{"compound": "N3O3YZr3", "space_group": "I213", "method": "HSE06", "theoretical band gap [eV]": 3.40}
{"compound": "Cr2NiIn", "space_group": "C2/m", "method": "r2SCAN", "density [g/cm³]": 7.52, "energy above competing phases [meV/atom]": 102, "cohesive energy [eV/atom]": 3.52, "states at Fermi level [per eV per atom]": 0.32}
{"compound": "ZnGa6PbAs8", "space_group": "F-43m", "method": "r2SCAN", "volume [Å³/atom]": 23.7}
{"compound": "O3Ti2", "space_group": "Ia-3", "system": "j: 0.25, double counting: following, bands: r2scan, kelvin: 600", "method": "r2SCAN+DMFT at 600 K with J = 0.25 eV", "magnetic ions' share of the states at the poorer edge of the gap by DMFT, taken as 0 if there is no gap or a wide band sets it [%]": 0.00}
{"compound": "Li2TaO3", "space_group": "Pc", "method": "r2SCAN", "energy above competing phases [meV/atom]": 20}
{"compound": "GaSi3", "space_group": "C2/m", "method": "r2SCAN", "formation energy [eV/atom]": 0.03}
{"compound": "B2MnY", "space_group": "Pnma", "method": "r2SCAN", "largest atomic moment [μB]": 2.96, "magnetisation [T]": 0.00, "size of the spin polarisation at Fermi level [%]": 0.00, "lead of parallel spins over the best other order [meV per magnetic atom]": -17}
{"compound": "BiO4Ru", "space_group": "P1", "method": "HSE06", "magnetic moment [μB/atom]": 0.00}
{"compound": "CmNi", "space_group": "Cmcm", "method": "r2SCAN", "density [g/cm³]": 12.59, "energy above competing phases [meV/atom]": -23, "cohesive energy [eV/atom]": 4.53, "states at Fermi level [per eV per atom]": 0.58}
{"compound": "CrS", "space_group": "F-43m", "method": "r2SCAN", "formation energy [eV/atom]": -0.70, "experiment": "CrS (phase not stated): formation enthalpy -37.2 kcal/mol (298 K)"}
{"compound": "GdFeO3-type O3VY", "method": "r2SCAN", "formation energy [eV/atom]": -3.30}
{"compound": "Ag4CdFe2O8Sn", "space_group": "C2/m", "method": "r2SCAN", "bulk modulus [GPa]": 130}
{"compound": "Co3Mn", "space_group": "P63/mmc", "method": "r2SCAN", "magnetic moment [μB/atom]": 2.19, "experiment": "Co0.75Mn0.25 (alloy, Fm-3m): saturation moment per atom 0.5 μB (magnetisation)"}
{"compound": "LiMo4Co5Ge5", "space_group": "I-4", "method": "r2SCAN+rVV10", "bulk modulus [GPa]": 190}
{"compound": "SnNbO3F", "space_group": "Pna21", "method": "G₀W₀@r2SCAN, before the exciton", "theoretical band gap by G0W0, before the exciton [eV]": 4.99}
{"compound": "Al8Mn3Nb", "space_group": "Pmmm", "system": "ISPIN = 1", "method": "r2SCAN", "formation energy [eV/atom]": -0.11}